Simulation summary

[TPSS] PtIrGe2 (Pmc21): average DOS within approximately ±0.2 eV of the Fermi level = 0.161 states/eV per atom
[optB86b-vdW] Nb2CN (Imma): average DOS within approximately ±0.4 eV of the Fermi level = 0.373 states/eV per atom
[optB88-vdW] 4H-Ge (P63/mmc), +2.25% biaxial strain in the (10-10) plane (remark: without LO-TO splitting): maximum zone-center phonon frequency (no LO-TO splitting) = 261 1/cm; vs experimental value: unstrained Ge (diamond, Fd-3m): highest zone-centre phonon = 300.7 cm⁻¹ (single crystal, 298 K, Raman scattering)
[vdW-DF-C09] ruthenium tetraoxide (RuO4) (C2/c, #15), at 2 GPa: average volume per atom = 13 Å3/atom
[GFN1-xTB (tight binding)] RuO2 (P42/mnm), at 3 GPa: lowest optical phonon frequency at Γ (imaginary shown as negative) = 160.5 1/cm
[r2SCAN] AsAlO3 (R3m, #160), at 1.5 GPa: conduction-band effective mass = 0.70 m₀
[HSE06@PBE] AlBN2 (P3m1, #156), +2% biaxial strain in the (0001) plane, other dimensions held: theoretical band gap = 5.7 eV
[r2SCAN] Hf3S5Se, nanosheet: theoretical lowest direct band-gap energy E_dir = 2.110 eV
[SCAN] face-centered cubic nickel, -0.8% uniaxial strain along [001]: average DOS within approximately ±0.2 eV of the Fermi level = 1.179 states/eV per atom, mean magnitude of the group velocity on the Fermi surface = 3.643 10⁵ m/s, spin polarization near the Fermi level = -76.26 %, maximum local spin moment = 0.761 μ_B, strain energy = 0.438 meV per atom, uniaxial stress (+ tensile, − compressive) = -1.144 GPa; vs experimental value: unstrained Ni (Fm-3m): ordered moment = 0.62 μB (for Ni, neutron scattering)
[PBE+D3(BJ)] CuHFCl (R3m), +2% biaxial strain in the (0001) plane, other dimensions held: theoretical band gap = 1.1 eV
[PBEsol] Nb7Cu6 (R-3m, #166): average volume per atom = 15 Å3/atom
[PBE+D3(BJ)] GaAlNAs (Pmm2): average DOS within approximately ±0.2 eV of the Fermi level = 0.159 states/eV per atom, mean magnitude of the group velocity on the Fermi surface = 4.648 10⁵ m/s
[r2SCAN] Nb2CuAl (Pmmm), +0.5% biaxial strain in the (001) plane (remark: doubtful): mean magnitude of the group velocity on the Fermi surface = 3.658 10⁵ m/s
[SevenNet-l3i5+D3(BJ) (machine-learned potential)] Hf2Zr3O10 (R-3m): elastic constant C44 = 136.2 GPa, Poisson's ratio (Voigt–Reuss–Hill average) = 0.323, vL (polycrystal) = 6.846 km s⁻¹, S-wave velocity of the polycrystalline material = 3.500 km s⁻¹, Debye characteristic temperature from elastic data = 524.8 K
[LCBOP (force field)] carbon (C), nanosheet, +1.2% biaxial strain in its plane: strain energy = 9.075 meV per atom, average in-plane stress (tensile positive) = 4.463 N/m
[r2SCAN] TiCu (P4/nmm, #129), -4.5% biaxial strain in the (001) plane, other dimensions held: average DOS within approximately ±0.2 eV of the Fermi level = 0.496 states/eV per atom, mean magnitude of the group velocity on the Fermi surface = 4.644 10⁵ m/s